At the PBEsol level, hexagonal Ni6As2P in #174 (ε_biax = +0.75% in the (0001) plane) shows an average volume per atom of 12 Å³/atom.
At the MACE-MPA-0 (machine-learned potential) level, VNbS4 in Cmmm (+1% biaxial strain in the (001) plane) shows an average volume per atom of 19 Å³/atom.
At the PBEsol level, 312 MAX phase Ti3C2Ge (-2% axial strain in the [1-100] direction) shows an average volume per atom of 12 Å³/atom.
At the PBEsol level, tetragonal HfTiN2 in #123 (at a pressure of 10 GPa) shows an average volume per atom of 10 Å³/atom.
At the PBEsol level, orthorhombic Sn2SiGeO8 in #65 shows an average volume per atom of 10 Å³/atom.
At the LDA level, cubic mercury telluride in #216 shows an average volume per atom of 34 Å³/atom. Experimentally, HgTe (F-43m) has a volume of 33.70 Å³/atom (diffraction).
According to PET-OMat-S (machine-learned potential), LaYAl2O6 in I-42m (+1.6% uniaxial strain along [100]) has an average volume per atom of 11 Å³/atom.
According to LDA, trigonal SnCd2Se2Te in #156 (at a pressure of 1.5 GPa) has an average volume per atom of 24 Å³/atom.
At the r2SCAN level, orthorhombic In4P3As in #38 shows an average volume per atom of 26 Å³/atom.
According to PBE, monoclinic Au10CdSn in #5 (ε_biax = +0.75% in the (001) plane) has an average volume per atom of 19 Å³/atom.
At the PBE+U level, orthorhombic Dy2Gd2B5 in #55 shows an average volume per atom of 19 Å³/atom.
At the GFN1-xTB (tight binding) level, hexagonal WMoS2Se2 in #187 shows an average volume per atom of 18 Å³/atom.
According to PET-OMat-S (machine-learned potential), trigonal RuNi2Si6 in #164 (ε_biax = +0.8% in the (0001) plane) has an average volume per atom of 14 Å³/atom.
At the optB88-vdW level, Ru2PtNi in P2/m shows an average volume per atom of 14 Å³/atom.
At the PBE+rVV10L level, Pb6SeS2Te3 in P31m shows an average volume per atom of 39 Å³/atom.
At the PET-OMAD-S (machine-learned potential) level, monoclinic HfTi3Si3Ge in #6 (ε_biax = +3.6% in the (010) plane) shows an average volume per atom of 16 Å³/atom.
At the PBEsol level, α-PbF2 in Pnma shows an average volume per atom of 16 Å³/atom. Measurements on it find a volume of 16.01 Å³/atom (diffraction).
According to PBEsol, aluminum (at a pressure of 4 GPa) has an average volume per atom of 15 Å³/atom. When Al (Fm-3m) at ambient pressure is measured, the volume is 16.41 Å³/atom (diffraction).
At the PET-OMAD-S+D3(BJ) (machine-learned potential) level, BaZn2As2 in Pnma shows an average volume per atom of 22 Å³/atom. When BaZn2As2 (Pnma) is measured, the volume is 23.19 Å³/atom (diffraction).
At the PBE level, monoclinic IrCoAl2 in #4 shows an average volume per atom of 13 Å³/atom.
At the PET-OMAD-S (machine-learned potential) level, Ru2Ir2Cu3Al7 in P4mm (+1.2% biaxial strain in the (100) plane) shows an average volume per atom of 13 Å³/atom.
According to MACE-MPA-0+D3(BJ) (machine-learned potential), trigonal copper(I) iodide in #156 has an average volume per atom of 25 Å³/atom. In the lab, CuI (F-43m) shows a volume of 27.74 Å³/atom (diffraction).
According to PET-MAD-S 1.6 (machine-learned potential), tetragonal Pb4Ga in #139 has an average volume per atom of 29 Å³/atom.
According to r²SCAN+rVV10, trigonal Mo4S2Se3Te3 in #156 has an average volume per atom of 22 Å³/atom.
According to PET-OMat-S (machine-learned potential), tetragonal palladium monotelluride in #84 has an average volume per atom of 25 Å³/atom. In the lab, PdTe (P63/mmc) shows a volume of 21.17 Å³/atom (diffraction).
According to MS2, trigonal magnesium antimonide (ε_biax = +0.5% in the (11-20) plane) has an average volume per atom of 26 Å³/atom. When unstrained Mg3Sb2 (P-3m1) is measured, the volume is 26.18 Å³/atom (diffraction).
According to PET-OMAD-S (machine-learned potential), monoclinic GaInAsSb in #12 (at a pressure of 2 GPa) has an average volume per atom of 22 Å³/atom.
According to SevenNet-0 (machine-learned potential), tetragonal Ag6InSn in #123 (+2% axial strain in the [001] direction) has an average volume per atom of 19 Å³/atom.
At the PBEsol level, trigonal WMo3N4 in #164 (-1.5% axial strain in the [0001] direction) shows an average volume per atom of 10 Å³/atom.
According to PBE, rhombohedral Ca2SeTe in #166 has an average volume per atom of 30 Å³/atom.
According to LDA, tetragonal Ge3Si in #115 has an average volume per atom of 22 Å³/atom.
According to PBEsol, MnFeCoNi5 in Pmm2 has an average volume per atom of 11 Å³/atom.